MS2 gives InBN2 [#156] a hole effective mass (harmonic mean over directions) of 0.371 m0.
GGA-PBEsol gives cubic yttria [#206] (+2.4% equibiaxial strain in (001), other strain components zero) an average electron effective mass of 0.50 m0.
EAM (force field) gives Ni5PtFe2 [#47] (remark: without LO-TO splitting) a highest Γ-point phonon frequency of 304 cm⁻¹.
GGA-PBEsol predicts that GeSi2O6 [#21] ((001) plane strained biaxially by -0.75%) (remark: doubtful) has a minimum first-shell coordination distance d_min of Ge of 1.729 angstrom and a distance from Ge to its farthest first-shell neighbor of 1.729 angstrom.
PET-OMat-S (machine-learned potential) predicts that AgNiV [#44] has a formation energy of 0.17 eV atom⁻¹.
r²SCAN gives TaRhSr4O8 [#12] a cell volume per atom of 14.2 A^3/atom.
When Al (Fm-3m) is measured, the Poisson's ratio is 0.34 (pure, soft), the longitudinal speed of sound is 6400 m/s (298 K) and the transverse speed of sound is 3.1 km/s (torsion wave in bar). LDA predicts that hexagonal close-packed aluminum has a second-order elastic constant C13 of 54.12 GPa, a second-order elastic constant C33 of 116.8 GPa, a second-order elastic constant C44 of 12.77 GPa, an isotropic Poisson ratio (VRH) of 0.370, a polycrystalline longitudinal sound velocity of 6.174 km s⁻¹ and a polycrystalline transverse sound velocity of 2.802 km s⁻¹.
rVV10 gives FeOCl [P2/c] (-0.5% uniaxial strain along [100]) a net spin moment of 0.00 μB per atom.
LDA predicts that a two-dimensional (2D) nanosheet of copper(I) bromide (constrained to the CuI lattice) has an E_vac − E_CBM of 3.94 eV.
rVV10 gives Ni8CoFe3 [#10] (+2.25% strain applied along the [001] axis) a near-Fermi-level density of states (DOS, window half-width ≈ 0.4 eV) of 0.873 states/eV per atom, a spin polarization P close to the Fermi level of -56.43 % and a largest single-site spin moment (m_max) of 2.852 Bohr magnetons.
LDA predicts that Zr2SbN2 [#139] (P = 2 GPa) (remark: without LO-TO splitting) has a highest Γ-point phonon frequency of 724 cm⁻¹.
Experimentally, CdTe (F-43m) has a volume of 34.01 Å³/atom (diffraction). SevenNet-0 (machine-learned potential) predicts that wurtzite cadmium telluride has a cell volume per atom of 36.4 A^3/atom.
PET-OMat-S (machine-learned potential) predicts that Mn2Te3 [#148] (remark: without LO-TO splitting) has a highest Γ-point phonon frequency of 185 cm⁻¹.
revTPSS gives LuAg2In [Fm-3m] (remark: doubtful: it includes the strain energy of another functional's geometry) a formation energy of -0.37 eV atom⁻¹.
GFN1-xTB (tight binding) gives Al7GaAs8 [#12] (-1.5% strain applied along the [100] axis) (remark: doubtful: it relaxed to a cell whose proportions differ from the given one's by over 8%) a cell volume per atom of 17.0 A^3/atom.
GGA-PBE gives InGa2AlO6 [Cm] (+0.75% shear strain between [001] and [010]) a hole effective mass (harmonic mean over directions) of 3.464 m0, a strain energy of 0.080 meV per atom and a stress in shear of 0.266 GPa.
revPBE gives a two-dimensional (2D) nanosheet of tungsten disulfide a lowest ω_opt(Γ) (< 0 if imaginary) of 281.9 cm⁻¹.
When Ge (Fd-3m) is measured, the highest zone-centre phonon is 300 cm⁻¹ (at room temperature, by Raman spectroscopy, on intrinsic Ge). GGA-PBE gives 4H-germanium [#194] (+1.8% shear, axes [1-100] and [11-20]) (remark: without LO-TO splitting) a highest Γ-point phonon frequency of 277 cm⁻¹.
LDA predicts that Al8P2As3Sb3 [P3m1] has a formation energy of -0.34 eV atom⁻¹.
LDA gives GeSc2Se2Te2 [R-3m] a near-Fermi-level density of states (DOS, window half-width ≈ 0.2 eV) of 0.878 states/eV per atom.
PET-MAD-S 1.6 (machine-learned potential) gives InAlO3 [P63/mmc] (remark: without LO-TO splitting) a highest Γ-point phonon frequency of 799 cm⁻¹.
GGA-PBE predicts that AlGa2BiN4 [#6] has an avg. NN distance at the Bi site (4 neighbors) of 2.339 angstrom.
GGA-PBE gives PbFCl-type yttrium oxychloride (+1.12% shear, axes [001] and [100]) a static dielectric constant ε0 of 20.3.
PBE0@PBE gives AlGaAs2 [#156] (P = 0.5 GPa) a calculated VBM–CBM gap of 2.25 eV.
r2SCAN+rVV10 predicts that MoWTe4 [#187] has an isotropic shear modulus μ (Hill approximation) of 31.01 GPa, an E_Hill of 73.87 GPa, a second-order elastic constant C11 of 133.9 GPa, a second-order elastic constant C12 of 29.64 GPa and a second-order elastic constant C13 of 11.26 GPa.
r²SCAN gives In5AlAs6 [Cm] (+3% uniaxial strain along [100]) a distance from In to its farthest first-shell neighbor of 2.697 angstrom and a mean transverse strain ε_trans of -0.757 %.
GGA-PBEsol gives PbSn2Si [#25] (+2.25% [010] uniaxial strain, lateral dimensions fixed) a mean NN distance of 2.723 angstrom, a minimum first-shell coordination distance d_min of Pb of 2.734 angstrom and a distance from Pb to its farthest first-shell neighbor of 2.882 angstrom.
rSCAN predicts that GeSiCSn [#31] has a near-Fermi-level density of states (DOS, window half-width ≈ 0.2 eV) of 0.272 states/eV per atom.
rVV10 gives MnSb2Se4 [C2/m] (spins alternating (001) planes) a largest single-site spin moment (m_max) of 4.177 Bohr magnetons and an energy relative to the FM-initialized state of -7.07 meV per Mn atom.
GGA-PBEsol predicts that InGa3N4 [#8] has a formation energy of -0.39 eV atom⁻¹.
r²SCAN gives GaAl3Cd2S8 [#5] an average electron effective mass of 0.27 m0.
PBE+D3(BJ) gives TiWRe2Te8 [#6] (P = 1.5 GPa) a near-Fermi-level density of states (DOS, window half-width ≈ 0.4 eV) of 0.441 states/eV per atom.